Task: estimate the DFT-r2SCAN result for NiRh₂Zn (space group P4/mmm).
Answer: interband ε2 (0.5 eV) 96, interband ε2 (0.75 eV) 86, interband ε2 (1 eV) 65, interband ε2 (1.25 eV) 47, interband ε2 (1.5 eV) 30 and interband ε2 (2 eV) 19

When C4H4Li2O6 (P21/c) is measured, the volume is 9.07 Å³/atom (120 K, diffraction).
Task: estimate the r2SCAN+rVV10 result for C4H4Li2O6 (space group P21/c).
Answer: volume 8.8 Å³ per atom

Task: estimate the r2SCAN+rVV10 result for NiAs-type ScTe (space group P63/mmc).
Answer: field gradient Vzz (Sc) -2.93 ×10²¹ V/m², field gradient's asymmetry (Sc) 0.00, quadrupole coupling size (Sc) 15.6 MHz, highest NQR line (Sc) 3.34 MHz, field gradient Vzz (Te) 2.91 ×10²¹ V/m² and field gradient's asymmetry (Te) 0.00

Q: What does r2SCAN+rVV10 give for SrAs₂Se₄ (space group P1)?
A: The electron density of states mass is 0.75 m_e, the effective density of conduction states at 300 K is 1.6e+19 per cm³, the distance to the next conduction band is 0.49 eV, the hole mass is 1.2 m_e, the hole density of states mass is 3.2 m_e and the effective density of valence states at 300 K is 1.4e+20 per cm³.

Task: estimate the DFT-r2SCAN result for La₂Ge (space group Pnma).
Answer: resistivity times mean free path along worst axis 77.4 ×10⁻¹⁶ Ω m² and spin polarisation of current 26 %

Task: estimate the r2SCAN+U+rVV10 result for C₁₄H₂₆Mo₂N₃NaO₁₇ (space group P1).
Answer: electron density of states mass 20 m_e, effective density of conduction states at 300 K 2.2e+21 per cm³, distance to the next conduction band of its spin 0.07 eV, distance to the conduction bottom of the other spin 0.01 eV, hole density of states mass 13 m_e and effective density of valence states at 300 K 1.1e+21 per cm³

Q: What does DFT-r2SCAN give for Fe5Ir4 (space group I4/mmm)?
A: The electrons per atom (filled shells, Fe 3d) is 6.6, the band centre from the Fermi level (filled shells, Fe 3d) is -3.28 eV, the electrons per atom (filled shells, Ir 5d) is 8.0 and the band centre from the Fermi level (filled shells, Ir 5d) is -3.62 eV.

Q: What does DFT-r2SCAN give for PrHoS₃ (space group Cmcm)?
A: The hole mass (along c) is 0.38 m_e, the hole mass (along a) is 1.4 m_e and the hole mass (along b) is 1.4 m_e.